DFT results

crystal  space group  case  observed  functional  remark  volume [Å³/atom]
TiCoNi2Al2  Amm2, no. 38  uniaxially strained by +1.6% along [010]  -  EAM (force field)  doubtful: it relaxed to a cell whose proportions differ from the given one's by over 8%  13.7
ordered InP0.6As0.4  Cm, no. 8  uniaxially strained by -1% along [001]  -  GFN1-xTB (tight binding)  -  27.0
SnGeSi2P4  I-4, no. 82  -  -  PET-OMat-S (machine-learned potential)  -  21.1
Sr4RuIrO8  C2/m, no. 12  under biaxial strain of -2% in the (010) plane  -  SevenNet-0 (machine-learned potential)  -  14.0
GeSi4  Imma  -  -  GFN1-xTB (tight binding)  -  22.4
Hf3InN4  Pm-3m, no. 221  -  -  DFT (PBE)  -  12.2
NiFe  C2/m, no. 12  uniaxially strained by +3% along [010]  unstrained NiFe (P4/mmm): volume 11.49 Å³/atom (diffraction)  MEAM (force field)  -  11.7
PtPdSi2  Pmn2_1, no. 31  -  -  DFT (PBE)  -  15.2
SnTeO4  Cmmm, no. 65  -  -  PBE+D3(BJ)  -  13.9
GeSb2Se2Te2  Imm2, no. 44  -  -  PET-MAD-S 1.6 (machine-learned potential)  -  30.2
ordered Hf0.25Zr0.75O2  P-4m2, no. 115  under biaxial strain of +0.75% in the (100) plane  -  AM05  -  11.2
Ti  P6/mmm, no. 191  -  Ti (P63/mmc): volume 17.66 Å³/atom (diffraction)  PW91  -  17.0
B2NP  Cmm2, no. 35  pressure: 6 GPa  -  PBE+D3(BJ)  -  10.9
Zn6S5Se  P3m1, no. 156  under biaxial strain of -2% in the (0001) plane  -  Stillinger-Weber (force field)  -  19.9
TaVS5  I4mm, no. 107  -  -  DFT (PBE)  -  32.0
cubic K2TeCl6  -  -  volume 28.96 Å³/atom (diffraction)  PET-OMAD-S (machine-learned potential)  -  28.6
PtPd2CoSi4  Pm, no. 6  -  -  DFT (PBEsol)  -  13.8
bcc Fe  Im-3m  -  volume 11.78 Å³/atom (298 K, diffraction)  DFT (PBE)  -  11.4
PbMg3S4  R3m, no. 160  pressure: 2 GPa  -  MACE-MPA-0 (machine-learned potential)  -  25.0
Ag2S  Cmcm, no. 63  under biaxial strain of -1.6% in the (001) plane  unstrained Ag2S (P21/c): volume 18.93 Å³/atom (diffraction)  PET-MAD-S 1.6 (machine-learned potential)  -  20.2
InGa2AlSb4  P1  P1 order with 80% unlike pairs  -  PET-OMat-S (machine-learned potential)  -  31.6
SrCaSn2O6  Fm-3m, no. 225  -  -  MACE-MPA-0 (machine-learned potential)  -  13.7
TiAlN2  P-4m2  -  -  SevenNet-l3i5 (machine-learned potential)  -  11.5
SiGe  I-4m2  -  -  Tersoff (force field)  -  21.3